Q: What does DFT-r2SCAN give for Mg2PtSi (P63/mmc)?
A: The density is 6.72 g/cm³, the cohesive energy is 4.11 eV/atom and the states at Fermi level is 0.21 per eV per atom.

Task: estimate the DFT-r2SCAN result for Pd5SnSi (P4/mmm).
Answer: net moment 0.00 μB per atom

Q: What does DFT-r2SCAN give for AlB (P63/mmc)?
A: The energy of formation is 0.01 eV per atom.

Task: estimate the r²SCAN+rVV10 result for NaAsS2 (Pm).
Answer: volume 22.0 Å³ per atom
As measured, NaAsS2 (P21/c) has a volume of 23.00 Å³/atom (diffraction).

Task: estimate the r²SCAN+rVV10 result for Li2TiS3 (Fddd) (gap: G0W0, wavelength: 589, thickness: 500).
Answer: calculated Kane energy of the transition across the least direct gap 0.00 eV

Q: What does DFT-r2SCAN give for ZrSBr (Pmmn)?
A: The width of the clear window above the lowest plasmon is 0.26 eV, the width of the hyperbolic range of photon energy is 1.91 eV, the chroma C* is 21, the lightness L* is 60, the redness a* is 20 and the yellowness b* is 5.

Q: What does strained cells' stresses (r²SCAN+rVV10) give for tetragonal lead titanate (temperature: 300, carriers: holes, doping: 19)?
A: The longitudinal modulus, as AMSET was given it is 161 GPa.

Task: estimate the phonons alone in PBEsol, at 300 K result for Zr2SiAsTe2 (P-4m2).
Answer: mean free path of electrons at 300 K 13.4 nm

Q: What does DFT-r2SCAN give for HfMnB4 (P6/mmm)?
A: The volume is 8.9 Å³ per atom.

Q: What does DFT-r2SCAN give for SrSn3 (R3m)?
A: The energy of formation is -0.39 eV per atom.

Task: estimate the DFT-HSE06 result for Ta3SbS6 (Cm).
Answer: calculated band gap 0.40 eV

Task: estimate the r²SCAN+rVV10 result for BaPt2Al2 (P4/nmm).
Answer: net moment 0.00 μB per atom

Task: estimate the DFT-r2SCAN result for Dy3CuGeS7 (P6_3).
Answer: hydrostatic piezoelectric coefficient 19.9 pC/N, least principal strain coefficient in a field along the polar axis -22.4 pC/N, largest piezoelectric shear coefficient 68.3 pC/N and largest coupling of a shear thickness vibration 27.9 %

Q: What does DFT-PBEsol give for LiIrSi4 (I4/mcm)?
A: The resistivity at 300 K is 23.6 μΩ cm.

Q: What does DFT-r2SCAN give for NaAuSe (Pmma)?
A: The energy of formation is -0.71 eV per atom.

Task: estimate the DFT-PBEsol result for Zr6WSb2 (P-62m).
Answer: density 8.40 g/cm³ and states at Fermi level 0.65 per eV per atom

Q: What does DFT-r2SCAN give for Hf6Zr2N (P-3m1)?
A: The energy of formation is -0.48 eV per atom.

Q: What does TASK give for cubic tin tungstate?
A: The calculated excess of the least direct gap over the band gap in TASK is 0.00 eV.

Q: What does DFT-r2SCAN give for YbMgS2 (P3m1)?
A: The energy of formation is -1.91 eV per atom.

Q: What does DFT-HSE06 give for sp-beryllium phosphorus nitride?
A: The volume is 7.5 Å³ per atom.

Q: What does DFT-r2SCAN give for RaPd(CN2)2 (P4/m)?
A: The energy of formation is -0.26 eV per atom.

Q: What does DFT-r2SCAN give for lanthanum oxide (Cmc2_1)?
A: The electronic permittivity is 4.43, the lowest optical vibration at Γ is 7 cm⁻¹, the highest vibration at Γ, with the longitudinal shift is 561 cm⁻¹ and the mean frequency of the polar vibrations is 168 cm⁻¹.
In the lab, La2O3 (P-3m1) shows an electronic permittivity of 4 (refractive index squared).

Task: estimate the DFT-r2SCAN result for the (103) surface plane of CaPd2Si2 (I4/mmm).
Answer: work function 3.90 eV

Task: estimate the DFT-HSE06 result for HgSn2Br6 (C2/m).
Answer: calculated band gap 2.65 eV